Calculated properties

compound  space group  system  functional  remark  formation energy from the elements [eV atom⁻¹]  lab value
Si3Ge2Sn  P3m1  -  WC  -  0.1  -
rhombohedral In2PSb  No. 160  -  DFT-PBE  doubtful: it includes the strain energy of another functional's geometry  -0.1  -
monoclinic In2GaAl2As5  No. 8  -  PBE+D3  -  -0.4  -
tetragonal CdZn4Se5  No. 119  -  optB88-vdW  -  -0.7  -
cubic Mg3Ru2  No. 213  -  DFT (LDA)  doubtful: it includes the strain energy of another functional's geometry  -0.1  -
Sr6PbSnO2  P4/mmm  -  SevenNet-0+D3(BJ) (machine-learned potential)  -  -1.6  -
monoclinic Sn3Ge8Si3  No. 8  -  DFT (r2SCAN)  doubtful: it includes the strain energy of another functional's geometry  0.1  -
Pb4SeTe3  P4/mmm  -  SCAN  -  -0.4  -
hexagonal ZrCo6Si5Ge  No. 183  -  DFT (LDA)  -  -0.7  -
tetragonal AuPS4  No. 82  -  DFT-PBE  -  0.0  -
rhombohedral NaBiS2  No. 166  -  PBE+D3(BJ)  doubtful: it includes the strain energy of another functional's geometry  -0.9  -
Cd2SSe  P3m1  -  PET-OMat-S (machine-learned potential)  -  -0.6  -
rhombohedral Al5Ga3B2As10  No. 160  -  PET-OMat-S (machine-learned potential)  -  -0.2  -
TaNbAs2  Imm2  -  optB86b-vdW  doubtful: it includes the strain energy of another functional's geometry  -0.6  -
triclinic ZrW3O8  No. 1  -  vdW-DF-cx  doubtful: it includes the strain energy of another functional's geometry  -2.3  -
tetragonal SrTiO3  -  -  WC  doubtful: it includes the strain energy of another functional's geometry  -3.2  SrTiO3 (Pm-3m): formation enthalpy -1671 kJ/mol (298 K, Kubaschewski's thermochemical tables)
cubic Hf3TaC4  No. 215  -  PET-MAD-S 1.6 (machine-learned potential)  -  -0.5  -
tetragonal La2Y2Sc3AlO12  No. 81  -  MACE-MPA-0 (machine-learned potential)  -  -3.5  -
rhombohedral YSc6N7  No. 166  -  DFT (r2SCAN)  -  -2.2  -
monoclinic In5AlGa2P3Sb5  No. 6  -  r2SCAN+D4  doubtful: it includes the strain energy of another functional's geometry  -0.2  -
hexagonal InS  No. 194  sheet, 1 ML  PBE+D3(BJ)  -  -0.5  -
tetragonal Ga2AlAs3  No. 119  -  DFT-PBE  -  -0.4  -
monoclinic W4S3Se2Te3  No. 6  -  PET-OMat-S (machine-learned potential)  doubtful: it includes the strain energy of another functional's geometry  -0.4  -
MgIn2S4  Fd-3m  -  SevenNet-0 (machine-learned potential)  -  -0.8  -